{"compound": "orthorhombic Zr3Ti2Si3", "space_group": "Cmcm", "method": "PBEsol", "density of states within about 0.4 eV of the Fermi level [states/eV per atom]": 0.861}
{"compound": "orthorhombic TiRuBi2O8", "space_group": "Amm2", "method": "r2SCAN", "density of states within about 0.4 eV of the Fermi level [states/eV per atom]": 0.369}
{"compound": "orthorhombic ScGeTe4", "space_group": "Cmc2_1", "system": "pressure: 1.5 GPa", "method": "LDA", "density of states within about 0.4 eV of the Fermi level [states/eV per atom]": 0.419}
{"compound": "tetragonal PuPd2Si2", "space_group": "I4/mmm", "system": "(110) plane strained biaxially by +2.4%", "method": "PBEsol", "density of states within about 0.4 eV of the Fermi level [states/eV per atom]": 1.609, "energy relative to the unstrained cell [meV/atom]": 9.849, "mean in-plane stress, positive in tension [GPa]": 4.430}
{"compound": "rhombohedral MnFeCo4Ga2", "space_group": "R3m", "method": "PBEsol", "density of states within about 0.4 eV of the Fermi level [states/eV per atom]": 0.568, "spin polarisation near the Fermi level [%]": 28.24, "largest spin moment on one atom [μB]": 2.787}
{"compound": "monoclinic In4HgS3", "space_group": "P2/c", "method": "MGGAC", "density of states within about 0.4 eV of the Fermi level [states/eV per atom]": 0.267}
{"compound": "monoclinic MoW5Ir4Ni2", "space_group": "Cm", "system": "(001) plane strained biaxially by +2.4%", "method": "HSE06", "density of states within about 0.4 eV of the Fermi level [states/eV per atom]": 0.558}
{"compound": "monoclinic HfV2N3", "space_group": "P2_1/m", "system": "at the lattice parameters of HfTi2N3", "method": "HSE06", "density of states within about 0.4 eV of the Fermi level [states/eV per atom]": 0.159}
{"compound": "orthorhombic Hf3Ru4Ge4", "space_group": "Immm", "method": "PBEsol", "density of states within about 0.4 eV of the Fermi level [states/eV per atom]": 0.649}
{"compound": "rhombohedral Fe3PO7", "space_group": "R3m", "system": "at the lattice parameters of Ni3PO7", "method": "PBEsol", "density of states within about 0.4 eV of the Fermi level [states/eV per atom]": 0.861, "spin polarisation near the Fermi level [%]": -39.11, "largest spin moment on one atom [μB]": 2.168, "experimental value": "unstrained Fe3PO7 (rhombohedral, R3m): ordered moment = 4.14 μB (for Fe, neutron powder diffraction)"}
{"compound": "Y3Cu2Pd2Ga4", "space_group": "Cm", "system": "+4.5% biaxial strain in the (001) plane, other dimensions held", "method": "PBEsol", "density of states within about 0.4 eV of the Fermi level [states/eV per atom]": 0.628, "energy relative to the unstrained cell [meV/atom]": 44.73, "mean in-plane stress, positive in tension [GPa]": 8.022}
{"compound": "trigonal NbW3Se7Te", "space_group": "P3m1", "method": "GFN1-xTB (tight binding)", "density of states within about 0.4 eV of the Fermi level [states/eV per atom]": 0.362}
{"compound": "trigonal Pt5SSe8Te", "space_group": "P3m1", "system": "(0001) plane strained biaxially by +0.75%", "method": "rev-vdW-DF2", "density of states within about 0.4 eV of the Fermi level [states/eV per atom]": 0.309, "energy relative to the unstrained cell [meV/atom]": 1.165, "mean in-plane stress, positive in tension [GPa]": 1.260}
{"compound": "GaAs5", "space_group": "Cc", "system": "at 6 GPa", "method": "optB88-vdW", "density of states within about 0.4 eV of the Fermi level [states/eV per atom]": 0.320}
{"compound": "monoclinic HfTiVTa2C5", "space_group": "Pm", "method": "r²SCAN+SOC", "density of states within about 0.4 eV of the Fermi level [states/eV per atom]": 0.312}
{"compound": "trigonal HfZr3Se6Te2", "space_group": "P3m1", "system": "pressure: 1.5 GPa", "method": "r²SCAN+D3(BJ)", "density of states within about 0.4 eV of the Fermi level [states/eV per atom]": 0.188}
{"compound": "tetragonal MgHfPtZn", "space_group": "P-42m", "method": "r2SCAN", "density of states within about 0.4 eV of the Fermi level [states/eV per atom]": 0.361}
{"compound": "orthorhombic Al8Te3Se", "space_group": "Amm2", "method": "mBEEF", "density of states within about 0.4 eV of the Fermi level [states/eV per atom]": 0.310}
{"compound": "trigonal TiMo3S6Te2", "space_group": "P3m1", "system": "(0001) plane strained biaxially by +0.8%", "method": "rev-vdW-DF2", "density of states within about 0.4 eV of the Fermi level [states/eV per atom]": 0.247, "energy relative to the unstrained cell [meV/atom]": 1.527, "mean in-plane stress, positive in tension [GPa]": 1.670}
{"compound": "rhombohedral VPt2Al4", "space_group": "R-3m", "system": "uniaxially strained by +1% along [1-100]", "method": "PBEsol", "remark": "not the ground state", "density of states within about 0.4 eV of the Fermi level [states/eV per atom]": 0.501, "energy relative to the unstrained cell [meV/atom]": 1.057, "uniaxial stress, positive in tension [GPa]": 2.196}
{"compound": "cubic Mg2Ru2O7", "space_group": "Fd-3m", "method": "PBEsol", "density of states within about 0.4 eV of the Fermi level [states/eV per atom]": 0.651}
{"compound": "cubic CaRhAs", "space_group": "P2_13", "system": "pressure: 2 GPa", "method": "r2SCAN", "density of states within about 0.4 eV of the Fermi level [states/eV per atom]": 0.310}
{"compound": "monoclinic Pt16BiAs", "space_group": "C2/m", "method": "HSE06", "density of states within about 0.4 eV of the Fermi level [states/eV per atom]": 0.712}
{"compound": "Ti6W5Ru", "space_group": "Immm", "method": "PBEsol", "density of states within about 0.4 eV of the Fermi level [states/eV per atom]": 1.257}